First-principles data

Crystal & Symmetry & System & expt. & Functional & Remark & Result \\
\hline
Sc2PBrCl2 & P4/mmm & - & - & DFT (PBE) & - & C$_{44}$ 18.56 GPa; largest normal-mode wavenumber at the simulation cell's Brillouin-zone center 251.4 cm⁻¹; formation energy referenced to the P4/mmm phases of Sc$_{2}$PBr$_{3}$ and Sc$_{2}$PCl$_{3}$ 21.91 meV per atom \\
trigonal Mg$_{2}$Pb$_{3}$SnS$_{6}$ & P3m1 & Cl atom occupying a S lattice site (site 2 of 6), on 1 of 18 sublattice sites & - & DFT (PBE) & - & a-axis length 3.992 Å; c lattice constant 20.64 Å; average of the 6 shortest interatomic distances from the doping site 3.111 Å; change in cell volume per atom 0.490 % \\
orthorhombic TiWSi$_{4}$ & F222 & (1 1 0)-oriented surface, 4.0 Å thick & - & optB86b-vdW & doubtful: it includes the strain energy of another functional's geometry & surface formation energy 2.16 J m-2 \\
low cristobalite (SiO$_{2}$) & - & (0 0 1)-oriented surface, 8.6 Å thick & SiO2 (amorphous): electron affinity = 0.9 eV (298 K) & DFT-LDA & - & electron affinity 4.57 eV \\
Ti2Cd & I4/mmm & - & volume = 18.36 Å³/atom (diffraction) & PET-OMat-S (machine-learned potential) & - & average volume per atom 18.5 Å^3/atom \\
rhombohedral Hf$_{3}$ZrNi$_{7}$Ge$_{6}$ & R-3m & - & - & DFT (PBE) & - & density ρ 9.836 g/cm³; ⟨d$_{NN}$⟩ 2.540 Å; a-axis length 11.26 Å; c lattice constant 6.797 Å; mean Hf–neighbor distance (12 nearest neighbors) 2.819 Å; mean Zr–neighbor distance (12 nearest neighbors) 2.844 Å \\
CrOBr & - & atomically thin sheet & - & DFT (PBEsol) & - & ionization potential 5.15 eV \\
hexagonal AgCd & P-6m2 & (11-20)-oriented surface, 9.0 Å thick & - & DFT (PBEsol) & - & WF 4.15 eV \\
Ga3AlN4 & P3m1 & (11-20) surface, 8.0 Å film & - & revPBE+D3(BJ) & doubtful: it includes the strain energy of another functional's geometry & surface formation energy 2.39 J m-2 \\
TaAl & Cmmm & (010) surface, 19.0 Å film & - & DFT (PBEsol) & doubtful: it includes the strain energy of another functional's geometry & surface formation energy 2.24 J m-2 \\
orthorhombic VNbO$_{4}$ & Pmma & neutral vacancy on the vanadium sublattice, 24-atom supercell, elemental reference states & - & r2SCAN meta-GGA & doubtful: it includes the strain energy of another functional's geometry & formation enthalpy 2.70 eV \\
tetragonal MoNi & P4/mmm & +1.6% biaxial strain in the (001) plane & - & WC & - & density of states within about 0.4 eV of the Fermi energy 1.022 states/eV per atom \\
CdZnTe2 & P3m1 & In substituting for Cd (site 1 of 2), 1 in 8 & - & DFT (PBEsol) & doubtful & cell spin magnetic moment 0.449 μ_B; largest on-site spin moment 0.091 μ_B \\
triclinic LiAg$_{3}$C$_{2}$O$_{6}$ & P1 & - & - & SevenNet-0 (machine-learned potential) & doubtful: the cell and its end members may not have kept one structure & formation energy referenced to the P21/m phases of Ag$_{2}$CO$_{3}$ and Li$_{2}$CO$_{3}$ 18.76 meV per atom \\
rutile GeO2 & P42/mnm & B substituting for Ge, 1 in 8 & - & LAK & - & cell spin magnetic moment 0.969 μ_B; largest on-site spin moment 0.233 μ_B \\
rhombohedral NaLiGeTeO$_{6}$ & R3 & - & - & B3LYP & doubtful: it includes the strain energy of another functional's geometry & formation energy referenced to the R3 phases of Na$_{2}$GeTeO$_{6}$ and Li$_{2}$GeTeO$_{6}$ 4.841 meV per atom \\